DFT results

Task: estimate the r2SCAN result for potassium hexabromoselenate(IV) (K$_2$SeBr$_6$) (Fm-3m) (+1% uniaxial strain along [110]).
Answer: volume 32.2 Å³ per atom
Experiment gives unstrained K2SeBr6 (Fm-3m) a volume of 30.91 Å³/atom (diffraction).

Q: What does PET-OMat-S (machine-learned potential) give for Al$_2$As$_4$Ga$_3$InP$_2$ (P1) (-2% uniaxial strain along [100])?
A: The volume is 23.3 Å³ per atom.